Simulation summary

Boltzmann equation in r2SCAN run on Cd6RhO8 in Fm-3m finished: share of the lattice thermal conductivity that is tunnelling between modes at 300 K by the Boltzmann equation in r2SCAN = 7.44 %, mean width of the phonons, as a share of their frequency, at 300 K by the Boltzmann equation in r2SCAN = 4.25 %
r2SCAN run on (0001) LaGaTe2 surface in R-3m, No. 166 finished: ionization potential = 4.62 eV
HSE06 run on Mg3ZnO4 in Pm-3m, No. 221 finished: theoretical band gap = 4.28 eV
r2SCAN+rVV10 run on CsPO2S in P-1 finished: density = 3.34 g/cm³, energy above competing phases = 15 meV/atom, cohesive energy = 4.54 eV/atom
r2SCAN+rVV10, harmonic run on Er3GaTe2 in Immm finished: lowest phonon among the waves that double the cell (negative if imaginary) by r2SCAN = 40 cm⁻¹, highest phonon at Γ without the LO shift by r2SCAN = 190 cm⁻¹, lowest optical phonon at Γ (negative if imaginary) by r2SCAN = 61 cm⁻¹, mean phonon frequency by r2SCAN = 113 cm⁻¹, zero-point energy by r2SCAN = 20.9 meV per atom, ratio of the lowest phonon gap's upper edge to its lower (1 if there is no gap) by r2SCAN = 1
r2SCAN run on ScZr2N3 in Immm, No. 71 finished: volume = 11.8 Å³/atom
r2SCAN run on NaAg3O2 in Ibam, No. 72 finished: volume = 15.8 Å³/atom [observed: volume = 16.00 Å³/atom (diffraction)]
r2SCAN run on Pd6Ag3Te in P2/m, No. 10 finished: density = 11.11 g/cm³, energy above competing phases = 40 meV/atom, cohesive energy = 3.67 eV/atom, states at Fermi level = 0.41 per eV per atom
r2SCAN+rVV10 run on Ba4SnAs4 in P42/nmc, No. 137 finished: theoretical least direct gap = 0.49 eV
PBEsol run on MgNi3Si2 in P63/mmc finished: resistivity at 300 K of a square wire 8 nm wide = 16.0 μΩ cm
r2SCAN+rVV10 run on Pr4SnBi2 in I-42d, No. 122 (remark: 4f moments left out; the magnetic order is undecided) finished: magnetic moment = 0.25 μB/atom
r2SCAN run on Mn2Fe3Al3 in Immm, No. 71 finished: largest atomic moment = 3.38 μB, magnetisation = 0.00 T, size of the spin polarisation at Fermi level = 0.00 %, lead of parallel spins over the best other order = -27 meV per magnetic atom
strained cells' stresses (r2SCAN+rVV10) run on In2Te2Se in Cc, No. 9, temperature: 600, bands: hse06, carriers: electrons, doping: 19 finished: longitudinal modulus, as AMSET was given it = 41 GPa
Boltzmann equation in PET-OMat, on a structure that the potential relaxed and DFT didn't run on double perovskite Ba2NiMoO6, temperature: 300 finished: mean width of the phonons, as a share of their frequency, at 300 K by the Boltzmann equation in a learned potential = 1.67 %, share of the lattice thermal conductivity that is tunnelling between modes at 300 K by the Boltzmann equation in a learned potential = 5.01 %, share of the heat-carrying phonons' scattering that is by four-phonon collisions at 300 K by the Boltzmann equation in a learned potential = 7.6 %, free path beyond which half of the heat is carried at 300 K by the Boltzmann equation in a learned potential = 24.5 nm
isotropic Eliashberg theory in r2SCAN run on Ti3Cu2 in I4/mmm, No. 139 finished: superconducting temperature by isotropic Eliashberg theory = 20.8 K
r2SCAN+rVV10 run on (111) Na7Cd5 surface in C2/m, No. 12 finished: surface energy = 0.42 J/m2
r2SCAN run on Fe5Pd in Cmmm, No. 65 finished: volume = 12.5 Å³/atom
HSE06 run on inverse spinel magnesium gallate in Imma, No. 74 finished: theoretical band gap = 4.55 eV
r2SCAN run on ScPt8P2 in C2/m, No. 12 finished: shear modulus = 48.5 GPa, Young's modulus = 134 GPa
r2SCANh, of the electrons alone, at long wavelengths run on Ge3Si in P-4m2, No. 115 finished: birefringence = 0.005, refractive index = 3.683
r2SCAN+rVV10, for one domain at 0 K run on wurtzite magnesium telluride finished: size of the longitudinal piezoelectric coefficient d along c = 7.4 pC/N
Boltzmann equation in r2SCAN run on CuAu-ordered copper gallium sulfide in P-4m2, No. 115 finished: share of the lattice thermal conductivity that is tunnelling between modes at 300 K by the Boltzmann equation in r2SCAN = 0.67 %, ratio of the best direction's lattice thermal conductivity to the worst's at 300 K by the Boltzmann equation in r2SCAN = 1.24, lattice thermal conductivity in its worst direction at 300 K by the Boltzmann equation in r2SCAN = 10.78 W/(m K), mean width of the phonons, as a share of their frequency, at 300 K by the Boltzmann equation in r2SCAN = 2.12 %, mean lattice thermal conductivity at 300 K by the Boltzmann equation in r2SCAN = 12.47 W/(m K) [observed: CuGaS2 (I-42d): thermal conductivity = 9.3 W/(m K) (295 K)]
anisotropic Eliashberg theory in r2SCAN run on La4HgTe3 in Pm-3m, No. 221 finished: superconducting temperature by anisotropic Eliashberg theory in r2SCAN = 0.0 K
r2SCAN+rVV10 run on Ho10Tl3Bi3 in P-62m, No. 189 finished: formation energy = -0.69 eV/atom